DFT results

Cd1 Pb2 S2 Se1 in No. 8, +2% biaxial strain in the (001) plane; r²SCAN; total energy per atom referenced to zero strain: 4.114 meV atom⁻¹; mean in-plane stress σ_∥ (positive = tensile): 1.185 GPa
MnRuP4 in P2/m, on the lattice of MnRuAs4; GGA-PBEsol; density of electronic states g(E) within roughly 0.2 eV on either side of the Fermi level: 0.326 states/eV per atom; spin polarisation near the Fermi level: -91.90 %; maximum spin magnetic moment on a single atom: 1.192 Bohr magnetons
zinc aluminum tin nitride ZnAl2SnN4 in No. 82; GGA-PBEsol; static ε_r: 10.2
ordered Rb0.5K1.5N2F in No. 8, at 10 GPa; rMS-RPBEl; density of electronic states g(E) within roughly 0.2 eV on either side of the Fermi level: 0.365 states/eV per atom
ordered Ba0.5Ca0.5As in No. 187, +2% uniaxial strain along [1-100], other dimensions held; GGA-PBEsol; lowest optical phonon frequency at Γ (imaginary shown as negative): 88.60 cm⁻¹
molybdenum triboride in No. 166; GGA-PBEsol; resistivity ρ at 300 K: 18.7 μΩ-cm
S2 Se4 V2 W1 in No. 8; rVV10; E_form: -0.70 eV atom⁻¹
intermetallic Ca6PtAg in No. 38, +0.75% uniaxial strain along [010]; GGA-PBEsol (remark: without LO-TO splitting); highest Γ-point phonon frequency: 197 cm⁻¹
F2 I1 K1 in No. 194, -3% biaxial strain in the (10-10) plane; HSEsol; lowest optical phonon frequency at Γ (imaginary shown as negative): -35.61 cm⁻¹
ordered Sc2In0.5Al0.5 in No. 187; HSE12; density of electronic states g(E) within roughly 0.2 eV on either side of the Fermi level: 0.865 states/eV per atom
titanium in No. 72; r²SCAN; average volume per atom: 17.3 Å³ per atom [experiment: Ti (P63/mmc): volume 17.64 Å³/atom (diffraction)]
boron nitride in No. 42, +2.25% shear strain between [001] and [100]; B3LYP; calculated band gap: 5.10 eV [experiment: unstrained BN (hexagonal, P63/mmc): band gap 6.4 eV (approximate)]
intermetallic NiAgGaAl in No. 216, on the lattice of NiCuGaAl; r2SCAN+rVV10; magnetic moment per atom: 0.00 μB/atom
intermetallic Co2NiPt2Cu in No. 139; HSE; magnetic moment per atom: 1.00 μB/atom
HfZrN2O in I4mm, at 3 GPa; HSE06+BSE; binding energy E_bind of the lowest momentum-direct exciton: 0.334 eV; E_X (lowest bright state): 2.878 eV; RI at 589 nm (incl. excitons): 2.507
calcium arsenide Ca5As8 in No. 12; optPBE-vdW (remark: doubtful); average electron effective mass: 0.39 m_0
intermetallic LuCuSn in No. 186; r²SCAN; density of electronic states g(E) within roughly 0.2 eV on either side of the Fermi level: 0.128 states/eV per atom
magnesium hafnium nitride MgHf3N4 in No. 221; PET-OMAD-S (machine-learned potential); E_form: -1.80 eV atom⁻¹
CdSnO3 in C2/m; r²SCAN (remark: doubtful); hole conductivity effective mass (directional harmonic mean): 1.576 m_0
magnesium gold gallium selenide Mg2AuGaSe4 in No. 121, at 6 GPa; MN15; average volume per atom: 23.2 Å³ per atom
intermetallic YAgAu2 in No. 139; MACE-MPA-0 (machine-learned potential); Voigt–Reuss–Hill shear modulus: 12.19 GPa; Hill Young's modulus E_H: 34.88 GPa; C11: 116.0 GPa; C12: 53.39 GPa; C13: 82.93 GPa; C33: 86.79 GPa
intermetallic TiW3 in No. 123; PBEsol+DMFT; largest screened d-shell local moment in the paramagnetic phase: 0.093 Bohr magnetons; largest instantaneous d-electron local moment: 1.588 Bohr magnetons; mass enhancement factor: 1.041
intermetallic CrFe4Pd in No. 216; r²SCAN; ρ_calc: 7.899 g cm⁻³; avg. NN distance r_NN: 2.550 Å; length of lattice vector a: 6.847 Å; mean Cr-site bond distance (CN = 16): 2.869 Å
2H-WS2 in P63/mmc, +1.5% uniaxial strain along [11-20]; r2SCAN+D3(BJ); lowest optical phonon frequency at Γ (imaginary shown as negative): 25.46 cm⁻¹; directionally averaged lattice thermal conductivity κ_L at 300 K: 129.2 W m-1 K-1; κ_lat ⊥ c at 300 K: 192.1 W m-1 K-1; c-axis κ_lat at 300 K: 3.426 W m-1 K-1; mean κ_lat of the monoisotopic crystal at T = 300 K: 177.8 W m-1 K-1 [experiment: unstrained WS2 (P63/mmc): thermal conductivity 53 W/(m K) (bilayer), thermal conductivity 124 W/(m K) (in the basal plane, 295 K), thermal conductivity 2.9 W/(m K) (along c, 295 K, frequency-domain thermoreflectance)]
rubidium lithium antimonide Rb2LiSb in No. 216; vdW-DF-cx; E_form: -0.47 eV atom⁻¹
sodium gallium silicide NaGaSi in No. 194; SevenNet-l3i5 (machine-learned potential) (remark: without LO-TO splitting); highest Γ-point phonon frequency: 370 cm⁻¹
ordered Mg0.5Zn0.5O in No. 123, at 10 GPa; PBEsol on HSE06 bands with spin–orbit coupling; electron mobility averaged over all directions at 300 K: 360.5 cm²/Vs; mobility of electrons within the basal plane at T = 300 K: 361.2 cm²/Vs; 300 K electron mobility along the crystallographic c-axis: 359.3 cm²/Vs
CrB-type tungsten monoboride, +2.4% uniaxial strain along [010], other dimensions held; HSE (remark: without LO-TO splitting); highest Γ-point phonon frequency: 663 cm⁻¹
intermetallic WCoRu in No. 44; r²SCAN; ρ_calc: 14.02 g cm⁻³; avg. NN distance r_NN: 2.633 Å; length of lattice vector a: 2.730 Å; cell length b: 3.732 Å; c: 7.996 Å; mean Ru-site bond distance (CN = 12): 2.677 Å
Al5As4Sb in I-4; PET-MAD-S 1.6 (machine-learned potential); average volume per atom: 24.1 Å³ per atom
intermetallic CaMg2Hg2 in No. 139; MS0; E_form: -0.49 eV atom⁻¹
beryllium cadmium zinc telluride Be3CdZn3Te7 in No. 160; GGA-PBEsol; C13: 29.93 GPa; C33: 107.2 GPa; C44: 22.92 GPa; Poisson's ratio from the Hill-averaged bulk and shear moduli: 0.283; longitudinal sound velocity v_l (polycrystalline): 3.951 km s⁻¹; transverse wave speed c_T in a polycrystalline solid: 2.172 km s⁻¹